Benchmark for MnGe (P213)

### Band gap
| source | value | notes |
|---|---|---|
| WC | 0.00 eV | calculated |
| AM05 | 0.00 eV | calculated |
| optB86b-vdW | 0.00 eV | calculated |
| RPBE | 0.00 eV | calculated |
| PBEsol | 0.00 eV | calculated |
| r²SCAN-L | 0.00 eV | calculated |
| r²SCAN+rVV10 | 0.00 eV | calculated |
| N12 | 0.00 eV | calculated |
| r2SCAN | 0.00 eV | calculated |
| MS1 | 0.00 eV | calculated |
| LDA | 0.00 eV | calculated |
| PBE | 0.00 eV | calculated |
| HSE06 | 0.00 eV | calculated |
| SCAN | 0.00 eV | calculated |
| measured | 0 eV | a metal, no gap |

### Bulk modulus
| source | value | notes |
|---|---|---|
| r2SCAN | 78 GPa | calculated |
| PBEsol | 142 GPa | calculated |
| measured | 106 GPa | cubic B20, powder, neutron diffraction under pressure |

### Net moment
| source | value | notes |
|---|---|---|
| r²SCAN-L | 1.012 μB/atom | calculated |
| SCAN | 1.059 μB/atom | calculated |
| LDA | 0.994 μB/atom | calculated |
| PBEsol | 0.934 μB/atom | calculated |
| PBE | 1.002 μB/atom | calculated |
| r²SCAN+rVV10 | 1.206 μB/atom | calculated |
| MS1 | 1.191 μB/atom | calculated |
| N12 | 0.744 μB/atom | calculated |
| HSE06 | 1.361 μB/atom | calculated |
| rSCAN | 1.088 μB/atom | calculated |
| rev-vdW-DF2 | 0.967 μB/atom | calculated |
| HISS | 1.962 μB/atom | calculated |
| rMS-RPBEl | 1.026 μB/atom | calculated |
| r2SCAN | 1.107 μB/atom | calculated |
| measured | 0.95 μB | saturation moment per atom, B20, in a saturating field, 5 K, approximate; field-induced technical saturation above about 13 T, helimagnet, magnetization curves |
| measured | 1 μB | saturation moment per atom, cubic B20 (FeSi type), ceramic, high-field magnetisation |